rev-vdW-DF2 run on B1 Cl1 H4 Li2 (I4₁/a, tetragonal) finished: cell volume per atom = 9.5 Å3/atom
rev-vdW-DF2 run on F2 Ge1 O1 Sn1 (C2/m, monoclinic) finished: cell volume per atom = 17.9 Å3/atom
r²SCAN+rVV10 run on LaAu5 (P6/mmm) finished: cell volume per atom = 20.7 Å3/atom
r2SCAN meta-GGA run on Ni2 Th1 (P6/mmm, hexagonal) finished: cell volume per atom = 18.1 Å3/atom; vs measured: volume = 17.47 Å³/atom (diffraction)
DFT (PBEsol) run on In2 Te1 (P4/nmm, tetragonal) finished: cell volume per atom = 28.5 Å3/atom
r2SCAN meta-GGA run on Li3 P1 Tl1 (P3̄m1, trigonal) finished: cell volume per atom = 18.7 Å3/atom
r²SCAN+rVV10 run on Al1 B2 Ti2 (P6̄m2, hexagonal) finished: cell volume per atom = 11.9 Å3/atom
r2SCAN meta-GGA run on Hf1 O1 Ti1 (P3m1, trigonal) finished: cell volume per atom = 13.8 Å3/atom
r2SCAN meta-GGA run on Bi4 O24 Si9 (P6̄, hexagonal) finished: cell volume per atom = 13.8 Å3/atom
r2SCAN meta-GGA run on Mo1 Ru1 (P4/mmm, tetragonal) finished: cell volume per atom = 14.6 Å3/atom
r2SCAN meta-GGA run on F6 Hf1 Na1 Rb1 (Pna2₁, orthorhombic) finished: cell volume per atom = 17.0 Å3/atom
r2SCAN meta-GGA run on Ca2 Cu2 H1 P2 (P6̄m2, hexagonal) finished: cell volume per atom = 15.9 Å3/atom
r²SCAN+rVV10 run on B1 Pr2 Pt8 (P6̄m2, hexagonal) finished: cell volume per atom = 17.3 Å3/atom
DFT (PBE) run on Hf1 Ir2 (P6₃/mmc, hexagonal) finished: cell volume per atom = 16.8 Å3/atom
r2SCAN meta-GGA run on Al2 Mo1 Zn1 (I4/mmm, tetragonal) finished: cell volume per atom = 14.5 Å3/atom
r²SCAN+rVV10 run on Nb2B2C (R-3m) finished: cell volume per atom = 10.0 Å3/atom